1. rhombohedral CrSiTe3 (chromium silicon telluride) [R-3]: HSE06 theoretical bandgap 0.84 eV [experimental value: band gap = 0.4 eV (layered rhombohedral R-3, single crystal, 300 K, UV-visible absorption)]
2. Ga4AlPSb4 [Imm2], (100) surface, 4.2 Å film: HSE06 theoretical bandgap 1.20 eV
3. trigonal AlZn2Pd6La3 [P-3m1], (10-10) facet, 4.9 Å thick film: HSE06 theoretical bandgap 0.00 eV
4. Ta3TiVC5 [I4mm], (110) surface, 4.4 Å film: HSE06 theoretical bandgap 0.00 eV
5. cubic Ir6Sc2B [Fm-3m], (111) facet, 4.6 Å thick film: LDA theoretical bandgap 0.00 eV
6. tetragonal Ti5Se4 [I4/m], (110) facet, 20.3 Å thick film: HSE03 theoretical bandgap 0.00 eV
7. HfTi3Bi2P2 [P3m1]: HSE06 theoretical bandgap 0.00 eV
8. monoclinic SnNiPd [P21/m], (100) facet, 7.7 Å thick film: HSE06 theoretical bandgap 0.00 eV
9. tetragonal AlTa2O6 [P42/mnm], (100) facet, 9.3 Å thick film: PBEsol theoretical bandgap 0.63 eV
10. monoclinic Nb2AlYO8 [C2]: DD-RSH-CAM theoretical bandgap 5.08 eV
11. monoclinic ZrAg2Sr2S5 [C2/m], (010) facet, 3.9 Å thick film: r²SCAN theoretical bandgap 3.18 eV
12. orthorhombic Ti3ZrN2 [Amm2], (010) facet, 10.4 Å thick film: r²SCAN theoretical bandgap 0.00 eV
13. trigonal Cs2PtF6 (cesium hexafluoroplatinate(IV)) [P-3m1]: HSEsol theoretical bandgap 4.90 eV
14. monoclinic VHfS2Se2 [Pm], atomically thin sheet, thickness of 2 layers: HISS theoretical bandgap 0.00 eV
15. Nb2W2Mo3 [C2/m], (100) surface, 9.9 Å film: HSE03+SOC theoretical bandgap 0.00 eV
16. ScHfIr2 [I4/mmm]: HSE06 theoretical bandgap 0.00 eV
17. VMo2 [P21/m], (001) surface, 14.9 Å film: HISS theoretical bandgap 0.00 eV
18. rhombohedral PuSrO4 [R-3m], (11-20) facet, 5.8 Å thick film: HSE06 (remark: doubtful) theoretical bandgap 0.82 eV
19. RbSiH3 [P21/m], (001) surface, 13.2 Å film: HSE06 theoretical bandgap 3.05 eV
20. Hg5Se3Te2 [Imm2]: HSE06 theoretical bandgap 0.00 eV
21. tetragonal W2VGeSi5 [I4mm], (110) facet, 4.5 Å thick film: rMS-RPBEl theoretical bandgap 0.00 eV
22. tetragonal Al5Co4Ir [P4/mmm], (110) facet, 4.1 Å thick film: HSE06 theoretical bandgap 0.00 eV
23. KSrSb [P63/mmc], (11-20) surface, 11.5 Å film: WC theoretical bandgap 0.20 eV
24. trigonal Ta10Ge7 [P-31m], (11-20) facet, 7.7 Å thick film: HSE06 theoretical bandgap 0.00 eV